MgZn2SeTe2 (I-4m2)
functional: LDA
cell volume per atom: 27.4 Å^3/atom

Cl6Cs2IrLi (P-3m1, No. 164)
functional: r²SCAN
cell volume per atom: 27.4 Å^3/atom

anti-Ruddlesden–Popper Ca4As2O (I4/mmm)
functional: r²SCAN
cell volume per atom: 22.7 Å^3/atom

Cs2O8IBr (I-4m2)
functional: PBEsol+D3(BJ)
cell volume per atom: 20.0 Å^3/atom

CaMg2NSb (P4/mmm, No. 123)
functional: rVV10
cell volume per atom: 19.1 Å^3/atom

scheelite-type O4VY (I41/a, No. 88), [001] axis strained uniaxially by +2%
functional: LDA
cell volume per atom: 11.4 Å^3/atom
experiment: unstrained O4VY (I41/amd): volume = 13.28 Å³/atom (diffraction)

Al2In2N7Sc3 (R-3m, No. 166), -1% equibiaxial strain in (0001)
functional: GGA-PBEsol
cell volume per atom: 10.6 Å^3/atom

Al3CdRu2 (Cmmm, No. 65)
functional: r²SCAN
cell volume per atom: 14.5 Å^3/atom

ScSbSe (P4/nmm), +4.5% uniaxial strain along [001]
functional: r²SCAN+SOC
cell volume per atom: 25.2 Å^3/atom

Mo8Al3B (P422)
functional: r²SCAN
cell volume per atom: 14.5 Å^3/atom

Cd3Sn (Pm-3m)
functional: MS-B86bl
cell volume per atom: 23.4 Å^3/atom

Au2GaY3 (P4/mmm, No. 123), [100] axis strained uniaxially by +1.5%
functional: LDA
cell volume per atom: 21.7 Å^3/atom

Fr4Na4Te3Se (I4mm), +1% uniaxial strain along [110]
functional: r²SCAN+D3(BJ)
cell volume per atom: 39.3 Å^3/atom

MoS4Se4W3 (P1, No. 1)
functional: HSE06+D3(BJ)
cell volume per atom: 17.8 Å^3/atom

AuGaTe2 (P1, No. 1), +0.5% equibiaxial strain in (001)
functional: PET-OMat-S+D3(BJ) (machine-learned potential)
cell volume per atom: 28.3 Å^3/atom

Cr2Ni (Fmmm, No. 69)
functional: HSE06
cell volume per atom: 10.8 Å^3/atom

Al5GaSb6 (C222, No. 21)
functional: r²SCAN
cell volume per atom: 29.4 Å^3/atom

LaLuO3 (Pnma), +1% uniaxial strain along [100]
functional: GGA-PBEsol
cell volume per atom: 14.4 Å^3/atom

Cs4GeS6Si (Cm, No. 8), under 4 GPa pressure
functional: HSE06
cell volume per atom: 29.2 Å^3/atom

α-Ti (P63/mmc, No. 194), [11-20] axis strained uniaxially by -1%
functional: r²SCAN
cell volume per atom: 17.2 Å^3/atom
experiment: unstrained Ti (P63/mmc): volume = 17.64 Å³/atom (diffraction)

PS2Sb3Se4 (Cm, No. 8)
functional: r²SCAN+D3(BJ)
remark: doubtful: it relaxed to a cell whose proportions differ from the given one's by over 8%
cell volume per atom: 26.9 Å^3/atom

As2Ga2In5P5 (R3m, No. 160), -0.75% equibiaxial strain in (0001)
functional: r²SCAN+D3(BJ)-ATM
cell volume per atom: 24.4 Å^3/atom

CuGaSe4Si (I-4, No. 82)
functional: r²SCAN
cell volume per atom: 23.3 Å^3/atom

As4Cd3HgSb4 (R3m, No. 160), +4.5% equibiaxial strain in (0001)
functional: HSE06
cell volume per atom: 27.8 Å^3/atom

KS2Y (P-3m1, No. 164)
functional: HISS
cell volume per atom: 26.1 Å^3/atom
experiment: KS2Y (R-3m): volume = 25.54 Å³/atom (293 K, diffraction)

AgCoIn2Bi2 (F222)
functional: GGA-PBEsol
cell volume per atom: 21.7 Å^3/atom

Mg2N2Zr (P-3m1, No. 164)
functional: HSE06
cell volume per atom: 13.6 Å^3/atom

AlInS2 (C2/c, No. 15)
functional: SG4
cell volume per atom: 22.8 Å^3/atom

AlGa2Y6Zn3 (Immm, No. 71), [001] axis strained uniaxially by +2.4%
functional: GGA-PBEsol
cell volume per atom: 22.3 Å^3/atom

C4Hf2TaW (Cmmm, No. 65)
functional: PET-OMat-S (machine-learned potential)
cell volume per atom: 11.6 Å^3/atom

CdTa3 (Cmmm, No. 65)
functional: GGA-PBEsol
cell volume per atom: 18.1 Å^3/atom

ZrHfMo (P3m1)
functional: r²SCAN
cell volume per atom: 19.7 Å^3/atom